First-principles data

formula, symmetry, case, experiment, functional, remark, result
Cs2NaBiCl6, Fm-3m, -, -, HSE06+D3, -, computed least direct gap 4.89 eV
chalcopyrite zinc germanium diarsenide, -, -, -, hybrid DFT (HSE06), -, isotropic shear modulus 43.4 GPa; isotropic Young's modulus 107 GPa; isotropic Poisson's ratio 0.239; elastic constant C11 109 GPa; elastic constant C12 47.6 GPa; elastic constant C13 49.3 GPa
CsCdAuS2, Cmme, on the r2SCAN+rVV10 structure, -, mBJ, -, computed least direct gap 3.09 eV
SrIn2O4, Pnma, -, -, PBE+D3, -, energy of formation -2.05 eV per atom
Nb, Im-3m, -, "shear modulus 38 GPa (bcc), Young's modulus 104 GPa (bcc, polycrystal, 298 K, commercial purity), Poisson's ratio 0.38, C11 246 GPa (bcc), C12 134 GPa (single crystal, 298 K, adiabatic)", DFT (r2SCAN), -, isotropic shear modulus 23.9 GPa; isotropic Young's modulus 68.7 GPa; isotropic Poisson's ratio 0.435; elastic constant C11 253 GPa; elastic constant C12 138 GPa; elastic constant C13 138 GPa
ZnSb2O6, P42/mnm, -, -, hybrid DFT (HSE06), -, energy of formation -1.44 eV per atom
cubic potassium manganese trifluoride, -, -, "C44 25.6 GPa (cubic, single crystal, Brillouin scattering)", vdW-DF3-opt2, -, elastic constant C33 120 GPa; elastic constant C44 24.2 GPa; elastic constant C66 24.2 GPa
olivine lithium magnesium orthophosphate, -, -, -, DFT-PBEsol, "of the electrons alone, at long wavelengths", refractive index 1.65; birefringence 0.0205
Cr5B3, I4/mcm, -, volume 9.18 Å³/atom (diffraction), LAK, -, volume 9.9 Å³ per atom
ammonium chloride, P-43m, -, "NH4Cl (solid, Pm-3m): bulk modulus 17.8 GPa (298 K, adiabatic)", MS2, -, bulk modulus 26 GPa
NbS2Cl2, C2/m, -, volume 21.90 Å³/atom (diffraction), rev-vdW-DF2, -, volume 21.6 Å³ per atom
cubic zirconium mononitride, -, -, volume 11.99 Å³/atom (diffraction), DFT (LDA), -, volume 11.6 Å³ per atom
B3 beryllium telluride, -, -, "BeTe (F-43m): C11 89 GPa (film, Raman frequencies of folded acoustic phonons)", MS2, -, isotropic shear modulus 44.1 GPa; isotropic Young's modulus 107 GPa; isotropic Poisson's ratio 0.212; elastic constant C11 105 GPa; elastic constant C12 40.2 GPa; elastic constant C13 40.2 GPa
NdAlGe, I4_1md, -, "a = 4.226, c = 14.604 Å (tetragonal LaPtSi type, 20 K, neutron powder diffraction)", DFT (LDA), -, lattice constant a 4.173 Å; lattice constant c 14.524 Å
CdCl2-type nickel diiodide, R-3m, -, -, rev-vdW-DF2, in its own antiferromagnetic order, net moment 0.00 μB per atom
layered LiCoO2, R-3m, -, -, BEEF-vdW, -, computed least direct gap 1.19 eV
BaCu2GeS4, P3_121, -, BaCu2GeS4 (P31): volume 21.65 Å³/atom (diffraction), PBE0, -, volume 21.9 Å³ per atom
OsGe2, C2/m, -, -, r2SCAN0, -, computed band gap 0.94 eV
strontium dihydroxide, Pnma, -, -, vdW-DF-cx, -, volume 11.4 Å³ per atom
niobium(V) iodide, P-1, on the r2SCAN+rVV10 structure, -, an optimally tuned hybrid with spin-orbit coupling, -, computed least direct gap 1.40 eV
ordered Ba0.6Sr0.4TiO3, C2/m, -, "Ba0.6Sr0.4TiO3 (alloy, Pm-3m): refractive index 2.2 (film, at 790 nm)", B3LYP, "of the electrons alone, at long wavelengths", refractive index 2.33; birefringence 0.00341
D022 VNi3, I4/mmm, -, volume 11.31 Å³/atom (diffraction), BEEF-vdW, -, volume 11.4 Å³ per atom
cubic Laves phase lanthanum dialuminide, -, -, -, PBE+D3, -, volume 21.6 Å³ per atom
CuSO4·5H2O, P-1, on the r2SCAN+rVV10 structure, -, PBE0, -, computed band gap 5.38 eV